{"formula": "F6RbTc", "sg": "No. 225", "case": "biaxial ε∥ = +1%, (110) plane", "xc": "PBEsol", "elastic strain energy [meV per atom]": 0.302, "average of the two in-plane principal stresses (tension taken as positive) [GPa]": 0.173}
{"formula": "CdI2-type silicon disulfide", "sg": "No. 164", "case": "ε = +1% along [11-20], all other strain components zero", "xc": "HSE06+D3", "lowest Γ-point phonon frequency excluding acoustic modes (imaginary reported as negative) [cm-1]": 239.8}
{"formula": "Cu6PtRh", "sg": "No. 123", "xc": "r2SCAN+rVV10", "mean atomic volume [Å^3/atom]": 12}
{"formula": "NbRu2", "sg": "No. 194", "xc": "r2SCAN", "N(E) within ~0.2 eV of EF [states/eV per atom]": 0.997, "directionally averaged bare plasma frequency [eV]": 5.985, "ab-plane unscreened plasma frequency [eV]": 6.445, "c-axis unscreened plasma energy [eV]": 4.939, "direction-averaged resistivity scaling figure of merit (ρ0λ) [10⁻¹⁶ Ω m²]": 6.652, "product of resistivity and electron mean free path in the ab plane [10⁻¹⁶ Ω m²]": 5.747}
{"formula": "AgAlPdZr", "sg": "No. 216", "xc": "LDA", "mean atomic volume [Å^3/atom]": 16}
{"formula": "Cl4LiY", "sg": "No. 12", "case": "ε_[010] = +1%, uniaxial", "xc": "HSE06+D3", "lattice parameter a [angstrom]": 13.67, "b [angstrom]": 3.951, "unit-cell edge length c [angstrom]": 6.580, "theoretical density [g cm⁻³]": 2.537, "average nearest-neighbor distance ⟨dNN⟩ [angstrom]": 2.612, "shortest Li–neighbor distance in the first coordination shell [angstrom]": 2.612}
{"formula": "Zr4B2SbS", "sg": "P-6m2", "xc": "r2SCAN+SOC", "N(E) within ~0.2 eV of EF [states/eV per atom]": 0.403}
{"formula": "AgBaGa", "sg": "No. 129", "xc": "r2SCAN", "resistivity ρ at 300 K [μΩ cm]": 72}
{"formula": "FeCr2S4 (iron chromium sulfide)", "sg": "No. 12", "case": "biaxial ε∥ = -2.4%, (001) plane", "xc": "PBEsol", "mean atomic volume [Å^3/atom]": 12, "measured": "unstrained FeCr2S4 (Fd-3m): volume = 17.83 Å³/atom (diffraction)"}
{"formula": "Ni2TaW3", "sg": "No. 42", "xc": "SevenNet-l3i5 (machine-learned potential)", "mean atomic volume [Å^3/atom]": 15}
{"formula": "Ca2F2Se", "sg": "No. 139", "xc": "r2SCAN", "mean atomic volume [Å^3/atom]": 18}
{"formula": "WMo2Se2Te4", "sg": "P-6m2", "case": "-3% biaxial strain in the (0001) plane", "xc": "rVV10", "elastic strain energy [meV per atom]": 23.49, "average of the two in-plane principal stresses (tension taken as positive) [GPa]": -5.191}
{"formula": "Ga3RhSr", "sg": "No. 107", "xc": "SevenNet-l3i5 (machine-learned potential)", "bulk modulus K [GPa]": 63}
{"formula": "TaNb2Mo5", "sg": "I4/mmm", "xc": "PBEsol", "mean atomic volume [Å^3/atom]": 16}
{"formula": "2H-niobium disulfide", "case": "ε = +3% along [11-20], all other strain components zero", "xc": "GFN1-xTB (tight binding)", "remark": "doubtful: it relaxed to a cell whose proportions differ from the given one's by over 8%", "calculated Eg [eV]": 0.0, "measured": "unstrained NbS2 (2H, P63/mmc): band gap = 0 eV (a metal, no gap)"}
{"formula": "Mg2HgZnS4", "sg": "P-4m2", "xc": "optB88-vdW", "mean atomic volume [Å^3/atom]": 23}
{"formula": "GeLi2PbS2Se2", "sg": "No. 42", "xc": "MS0", "conduction-band effective mass [m_e]": 0.34}
{"formula": "BaHfLaO6Sc", "sg": "No. 146", "xc": "r2SCAN0", "calculated Eg [eV]": 7.0}
{"formula": "GaNZr3", "sg": "No. 63", "xc": "vdW-DF-cx", "calculated Eg [eV]": 0.0}
{"formula": "CoRhTa2", "sg": "No. 123", "xc": "LDA", "remark": "doubtful", "average electron speed at the Fermi level [10⁵ m/s]": 3.872}
{"formula": "hexagonal yttrium disilicide", "xc": "HSE06", "lowest Γ-point phonon frequency excluding acoustic modes (imaginary reported as negative) [cm-1]": 119.8}
{"formula": "PdTa", "sg": "No. 123", "xc": "optB88-vdW", "lowest Γ-point phonon frequency excluding acoustic modes (imaginary reported as negative) [cm-1]": 120.0}
{"formula": "C4SiTaTi2", "sg": "No. 156", "case": "ε_[0001] = -2.4%, uniaxial", "xc": "MACE-MPA-0 (machine-learned potential)", "remark": "without LO-TO splitting", "highest phonon wavenumber at q = 0 (without LO–TO splitting) [cm-1]": 597}
{"formula": "LuScGe2O7", "sg": "C2", "xc": "HSE06", "lowest Γ-point phonon frequency excluding acoustic modes (imaginary reported as negative) [cm-1]": 88.79}